DFT results

[AM05] Ga2AlAs3 (Imm2), (001) plane strained biaxially by +4.5%: volume = 24 Å³ per atom
[GGA-PBE] TiSi2 (titanium disilicide) (Fm-3m): density of states N(E) averaged over approximately EF ± 0.2 eV = 1.110 states/eV per atom, avg. Fermi velocity vF = 3.384 10⁵ m/s, maximum site-projected spin moment = 0.000 μ_B
[GGA-PBEsol] TlPO3 (thallium(I) metaphosphate) (P-42_1c), -1% strain applied along the [001] axis: electron effective mass m* = 0.57 m_0
[GGA-PBE] MoSiC2 (P6_3mc), (0001) plane strained biaxially by -2% (remark: without LO-TO splitting): highest Γ-point phonon frequency = 810 cm⁻¹
[DFT-LDA] Ba2ZrTiO6 (Fm-3m), (001) plane strained biaxially by +1.5%: electron effective mass m* = 0.56 m_0
[GGA-PBEsol] HfZrO4 (hafnium zirconate) (Pmmn), (001) plane strained biaxially by -1%: volume = 11 Å³ per atom
[PBE+D3(BJ)] W3MoS3Se5 (P3m1), -2% strain applied along the [11-20] axis: mean transverse normal strain = 0.330 %
[r²SCAN] CaZrO3 (calcium zirconium trioxide) (Cm), (010) plane strained biaxially by -0.8%: E_strain = 0.985 meV atom⁻¹, average in-plane stress (σxx + σyy)/2 (tensile > 0) = -1.429 GPa
[DFT-LDA] Al2B2N3As (P-6m2): harmonic mean of the directional hole effective masses = 0.137 m_0
[SevenNet-0 (machine-learned potential)] gamma-molybdenum monocarbide (P-6m2): volume = 11 Å³ per atom
[PET-MAD-S 1.6 (machine-learned potential)] TiSiC2 (P6_3mc), (0001) plane strained biaxially by -3%: softest optical mode frequency at q = 0 (negative if unstable) = 111.2 cm⁻¹
[r2SCAN+rVV10] In2S3 (diindium trisulfide) (R-3m), (0001) plane strained biaxially by +0.75%: volume = 23 Å³ per atom; vs expt.: unstrained In2S3 (R-3c): volume 21.83 Å³/atom (diffraction)